Simulation summary

DFT (PBE) predicts that Hf2VNb3N6 in P3m1 has a D(E) averaged from about 0.4 eV below to about 0.4 eV above E_F of 0.509 states/eV per atom.
DFT-LDA predicts that rhombohedral Ag3 Br1 S1 in R32, No. 155 has a volume of 21 A^3/atom.
DFT (PBE) gives MgZnO2 in P3m1 (+2.4% uniaxial strain along [0001]) an ε(0) of 8.
rev-vdW-DF2 predicts that hexagonal aluminum nitride (AlN) in P6_3/mmc, No. 194 has a ΔE_f of -1.0 eV per atom. Measurements on AlN (hexagonal, P63mc) find a formation enthalpy of -318 kJ/mol (298 K).
DFT-LDA gives rhombohedral aluminum gallium oxide (AlGaO3) in R-3, No. 148 a computed E_g of 4.0 eV. Measurements on AlGaO3 (alloy, R-3c) find a band gap of 6.45 eV (film, XPS energy-loss onset).
DFT (PBEsol) gives HgZnSSe in R3m a min. optical phonon freq. at Γ (imag. as negative) of 33.26 cm-1.
rev-vdW-DF2 gives rhombohedral lead zirconium telluride (PbZrTe3) in R3m, No. 160 a ΔE_f of -0.6 eV per atom.
MACE-MPA-0 (machine-learned potential) gives orthorhombic Ag1 Ga1 Se1 Te1 in Fmmm, No. 69 (remark: without LO-TO splitting) a highest Γ-point phonon frequency of 248 cm-1.
optB88-vdW gives hexagonal tungsten molybdenum oxide (WMoO4) in P-6m2, No. 187 ((0001) biaxial strain, ε = -2%) a computed minimum vertical band gap of 1.357 eV.
r2SCAN meta-GGA predicts that rhombohedral calcium zinc oxide (CaZnO2) in R-3m, No. 166 (remark: doubtful) has a harmonic mean of the directional hole effective masses of 1.018 m₀.
DFT (PBEsol) gives In2TaVO8 in Amm2 (+1.2% uniaxial strain along [010]) a cell length a of 6.633 Å, a unit cell dimension b of 5.972 Å, a c of 8.599 Å, a density of 5.748 g/cm³, a nearest-neighbor distance averaged over all atoms of 1.833 Å and a minimum first-shell distance around Ta of 1.809 Å.
Stillinger-Weber (force field) predicts that Hg5S4Te in I-4m2 has a volume of 27 A^3/atom.
HSE06@PBE predicts that monoclinic Ge1 Mg1 O3 in C2/m, No. 12 ((001) biaxial strain, ε = -3%) has a computed minimum vertical band gap of 4.804 eV. In the lab, unstrained Ge1 Mg1 O3 (Pbca) shows an optical gap of 5.68 eV (polycrystal, 295 K, diffuse reflectance).
DFT (PBE) predicts that cubic CuZr intermetallic in Pm-3m, No. 221 has a volume of 17 A^3/atom.
r2SCAN+rVV10 gives K3LuI6 in Fm-3m a CBM effective mass of 0.40 m₀.
WC gives trigonal lanthanum yttrium scandium oxide (LaYSc2O6) in P3m1, No. 156 (remark: doubtful: it includes the strain energy of another functional's geometry) a ΔE_f of -3.6 eV per atom.